Calculated properties

- sodium tetraselenide (NaSe₂) [I4̄2d]: DFT-r2SCAN lattice constant a 10.27 Å, lattice constant c 12.11 Å [experiment: a = 10.193, c = 12.218 Å (diffraction)]
- In₂Ga₂PSb₃ [Amm2]: DFT-r2SCAN lattice constant a 4.348 Å, lattice constant b 8.762 Å, lattice constant c 12.42 Å, density 5.370 g/cm³, mean distance to the nearest neighbour 2.592 Å, mean distance from In to its 4 nearest neighbours 2.745 Å
- Mn₂CoGe [F4̄3m], Nb at the Ge position (NbGe), 1 in 8: DFT-r2SCAN lattice constant a 5.943 Å, mean distance from the doped site to its 8 nearest neighbours 2.619 Å, change in volume per atom -0.204 %
- silver(II) sulfate (AgSO₄) [P1̄], Cl at the S position (ClS), 1 in 6: DFT-r2SCAN lattice constant a 4.753 Å, lattice constant b 4.765 Å, lattice constant c 8.259 Å, mean distance from the doped site to its 4 nearest neighbours 1.452 Å, change in volume per atom 0.977 %
- La₃Rh₉B₂Ge [P3̄m1]: DFT-r2SCAN lattice constant a 6.142 Å, lattice constant c 7.643 Å
- BaSc₂S₃ [P3̄m1], Ta at the Sc position (TaSc), 1 in 8: DFT-PBEsol lattice constant a 3.780 Å, lattice constant c 9.858 Å, mean distance from the doped site to its 6 nearest neighbours 2.563 Å, change in volume per atom -1.280 %
- Sc₂Zn₃O₆ [R3m], In at the Zn position (InZn) (site 1 of 3), 1 in 9: DFT-r2SCAN lattice constant a 3.347 Å, lattice constant c 42.18 Å, mean distance from the doped site to its 4 nearest neighbours 2.111 Å, change in volume per atom 2.134 %
- GeBi4Te7 [P-3m1], Sb substituting for Bi (site 2 of 2), 1 in 12: r2SCAN+rVV10 lattice constant a 4.355 Å, lattice constant c 24.24 Å, mean distance from the doped site to its 6 nearest neighbours 3.102 Å, change in volume per atom -0.369 %